DFT results

GGA-PBE run on Ga3As2P(100) surface [I-4m2], 4.0 Å slab finished: computed band gap = 1.51 eV
r²SCAN run on rock-salt PbSe(110) surface [Fm-3m], 17.5 Å slab finished: computed band gap = 0.92 eV [expt.: bulk PbSe (cubic, Fm-3m): band gap 0.27 eV (300 K)]
GGA-PBE run on ScIn2N3 [Cmc21] finished: computed band gap = 1.49 eV
GGA-PBE run on hcp Y(0001) surface [P63/mmc], 8.4 Å slab finished: computed band gap = 0.00 eV [expt.: bulk Y (α, P63/mmc): band gap 0 eV (a metal, no gap)]
r²SCAN run on SrCa4La3 [Im-3m] finished: computed band gap = 0.00 eV
GGA-PBE run on ordered In0.5Ga0.5P [P3m1] finished: computed band gap = 0.49 eV [expt.: In0.5Ga0.5P (alloy, F-43m): band gap 1.98 eV]
GGA-PBE run on TaP(11-20) surface [P-6m2], 8.3 Å slab finished: computed band gap = 0.00 eV [expt.: bulk TaP (I41md): band gap 0 eV (metallic, no gap)]
GGA-PBEsol run on luzonite-type In3GaAs4 [P-43m] finished: computed band gap = 0.00 eV [expt.: In3GaAs4 (alloy, F-43m): band gap 0.57 eV (13 K, photoluminescence)]
GGA-PBE run on AlSb(110) surface [F-43m], 8.8 Å slab finished: computed band gap = 0.78 eV [expt.: bulk AlSb (zincblende, F-43m): band gap 1.6 eV (0 K)]
GGA-PBEsol run on Ca2VN3(001) surface [C2/c], 11.5 Å slab finished: computed band gap = 1.59 eV
WC run on rock-salt CsCl [Fm-3m], (001) surface, 10.4 Å film finished: computed band gap = 4.91 eV [expt.: bulk CsCl (Pm-3m): band gap 8.3 eV]
LDA run on CoAl3(110) surface [P4/mmm], 9.7 Å slab finished: computed band gap = 0.00 eV
HSE06@PBE run on ordered Mg0.5Zn0.5Se [P3m1] finished: computed band gap = 2.64 eV
HSE run on ZrSSe [P3m1] finished: computed band gap = 1.11 eV [expt.: ZrSSe (P-3m1): band gap 1.46 eV (single crystal, n-type, approximate)]
optB88-vdW run on ordered Ba0.5Sr0.5O(110) surface [P4/mmm], 8.2 Å slab finished: computed band gap = 1.79 eV
PBE0@PBE run on Sb2S2BrI [Pmn21] finished: computed band gap = 3.04 eV
PW91 run on Al8SbAs5Bi2 [I-42m] finished: computed band gap = 0.45 eV
GGA-PBEsol run on SiC [P3m1] finished: computed band gap = 0.43 eV [expt.: SiC (4H, P63mc): band gap 3.26 eV (300 K)]
LDA run on In2NAs [R3m] finished: computed band gap = 0.00 eV
LDA+U run on SnGeTi2O8 [P3] finished: computed band gap = 3.36 eV
r²SCAN run on WHfS4 [Imma] finished: computed band gap = 0.00 eV
GGA-PBE run on Zn4Ge2SnSiN8 [P1] finished: computed band gap = 1.54 eV
GGA-PBEsol run on HfTi3N2 [Amm2], (010) surface, 7.0 Å film finished: computed band gap = 0.00 eV
GGA-PBE run on CaNi2Si(10-10) surface [P63/mmc], 10.3 Å slab finished: computed band gap = 0.00 eV